First-principles data

Calculations on the (101) surface of tetragonal TlInSe2 [I4/mcm] (5.2 Å film) with DFT-PBEsol yield a CBM depth below vacuum of 3.30 eV.
Calculations on ordered Sb$_2$Se$_{0.5}$Te$_{2.5}$ [C2/m] with DFT-PBE yield a mean atomic volume of 33.4 A^3/atom.
Calculations on YInHf$_2$O$_7$ [C2] with revTPSS (remark: doubtful: it includes the strain energy of another functional's geometry) yield an E$_{form}$ of -2.98 eV per atom.
Experimentally, In0.5Ga0.5P (alloy, F-43m) has a band gap of 1.85 eV (direct). Calculations on ordered In$_{0.5}$Ga$_{0.5}$P [P3m1] with DFT-PBEsol yield a calculated bandgap energy of 0.61 eV.
Calculations on CoNi6 [C2/m] with DFT (r2SCAN) yield a calculated bandgap energy of 0.00 eV.
With WC, we obtain for the $\mathrm{Cd_{In}}$ defect in α-copper indium selenide (1 in 8) a calculated energy of the lowest unoccupied state relative to the highest occupied state of 0.000 eV.
Experiment gives Si3N4 (P63/m) a volume of 10.39 Å³/atom (200 K, diffraction). With DFT-PBE, we obtain for β-trisilicon tetranitride a mean atomic volume of 10.7 A^3/atom.
With DFT-PBEsol, we obtain for a slab model of the (110) surface of indium monoarsenide (about 9 Å thick) an ionisation energy of 4.92 eV.
With hybrid DFT (HSE06), we obtain for an atomically thin sheet of ordered Hf$_{0.5}$Zr$_{0.5}$Se$_3$ a calculated bandgap energy of 0.90 eV.
Calculations on an atomically thin sheet of ordered Mg$_{0.5}$Hg$_{0.5}$I$_2$ [P2$_1$/m] (1 layer) with HSE06@PBE yield a calculated smallest direct gap of 3.008 eV.
Calculations on ordered Mg$_{0.375}$Zn$_{0.625}$O [Pm] with HSE06@PBE yield a calculated largest energy gap near the Fermi level of 3.258 eV and a calculated energy of the lowest unoccupied state relative to the highest occupied state of 3.258 eV.
With DFT-PBE, we obtain for ordered Mg$_{0.5}$Zn$_{0.5}$Te$_{0.875}$Se$_{0.125}$ [Pm] an E$_{form}$ of -0.67 eV per atom.
With WC, we obtain for the (100) facet of ordered Mg$_{0.8}$Zn$_{0.2}$O [C2/m] (17.2 Å film) a CBM depth below vacuum of 3.76 eV.
With PBE+D3(BJ), we obtain for the neutral $\mathrm{V_{O}}$ defect (site 2 of 2) in silicon(IV) oxide [Fddd] (36-atom cell, Si-rich) (remark: doubtful: it includes the strain energy of another functional's geometry) a formation energy of 1.29 eV.
Calculations on the (100) surface of W2Ga5 [P4/mbm] (9.1 Å film) with r2SCAN+rVV10 yield an electronic DOS in a window of about ±0.2 eV centered on the Fermi energy of 0.450 states/eV per atom.
With DFT (LDA), we obtain for the $\mathrm{Si_{P}}$ defect (site 3 of 5) in ordered In$_{0.4}$Ga$_{0.2}$Al$_{0.4}$P [Cm] (1 in 15) (remark: doubtful: it includes the strain energy of another functional's geometry) a substitution energy of 1.75 eV.